Calculations on Ni3MnS4 [P-43m] with r2SCAN yield a magnetization M of 0.10 μ_B/atom.
Calculations on In3MnTl3Cl8 [No. 166] with r²SCAN+U+rVV10 yield a magnetization M of 0.33 μ_B/atom.
Calculations on VCrPt14 [P4/mmm] with r2SCAN yield a magnetization M of 0.00 μ_B/atom.
In the lab, MnSi (cubic B20, P213) shows a saturation moment per atom of 0.2 μB (single crystal, SQUID magnetometry). With r2SCAN, we obtain for manganese silicide (MnSi) [No. 14] a magnetization M of 0.96 μ_B/atom.
With r2SCAN, we obtain for Ru2SrRb2O7 [No. 139] a magnetization M of 0.00 μ_B/atom.
Calculations on CoCaC2 [No. 38] with r2SCAN yield a magnetization M of 0.00 μ_B/atom.
With r2SCAN, we obtain for LiMgHgF6 [C2/c] a magnetization M of 0.00 μ_B/atom.
With r2SCAN, we obtain for Hf5Mn4Pt [P4/mmm] a magnetization M of 0.00 μ_B/atom.
With r2SCAN, we obtain for Mn2Sc2Ge2C [No. 12] a magnetization M of 0.00 μ_B/atom.
With r²SCAN+U, we obtain for Ga3MnNa3O8 [No. 166] a magnetization M of 0.00 μ_B/atom.
With r2SCAN, we obtain for Sc2CoIO8 [No. 65] a magnetization M of 0.00 μ_B/atom.
With r2SCAN, we obtain for Cd3Zr5 [No. 123] a magnetization M of 0.07 μ_B/atom.
With r2SCAN, we obtain for IrRu2V5 [No. 139] a magnetization M of 0.18 μ_B/atom.
Calculations on MnPd8Bi2 [Immm] with r2SCAN yield a magnetization M of 0.00 μ_B/atom.
With r²SCAN+U, we obtain for SrFe2IrO6(O2) [P-1] a magnetization M of 0.00 μ_B/atom.
With r²SCAN+U, we obtain for FeCs2F5 [No. 123] a magnetization M of 0.00 μ_B/atom.